At the rVV10 level, monoclinic ordered Sn0.75Ge0.25Te (Pm, #6) shows a calculated band gap E_g of 0.24 eV. At the evGW@r²SCAN level, β-GaSe (P63/mmc) (at 1 GPa) shows a calculated band gap E_g of 2.11 eV. Experiment gives GaSe (P63/mmc) at ambient pressure a band gap of 2.01 eV (295 K, photoluminescence peak). At the DFT (LDA) level, Pb3SnSe4 (Cmmm) shows a calculated band gap E_g of 0.00 eV. At the HLE17 level, triclinic CuAgGa2S2Se2 (P1, #1) (cell parameters taken from CuAgIn2S2Se2) shows a calculated band gap E_g of 0.85 eV. According to HSE06+D3(BJ), trigonal HfSSe (P3m1, #156) (under 0.5 GPa pressure) has a calculated band gap E_g of 0.84 eV. According to DFT-HSE06, rhombohedral MgCdSSe (R3m, #160) has a calculated band gap E_g of 2.33 eV. According to GAM, tetragonal HgBe4S5 (I-4m2, #119) (uniaxial [110] strain of -1%) has a calculated band gap E_g of 2.44 eV. According to MS1, tetragonal Sc2TiZn (P4/mmm, #123) has a calculated band gap E_g of 0.00 eV. At the DFT-r2SCAN level, tetragonal Sc3RuAg2 (P4/mmm, #123) (uniaxial [001] strain of +1%) shows a calculated band gap E_g of 0.00 eV. At the HISS level, monoclinic In5AlGa2N8 (Cm, #8) shows a calculated band gap E_g of 2.07 eV. According to DFT-HSE06, orthorhombic distrontium stannate (Cmce, #64) has a calculated band gap E_g of 4.61 eV. As measured, it has an optical gap of 4.6 eV (roughly, at an unstated temperature, by optical absorption). At the DFT-HSE06 level, SnHf2SiO8 (Immm) shows a calculated band gap E_g of 3.84 eV.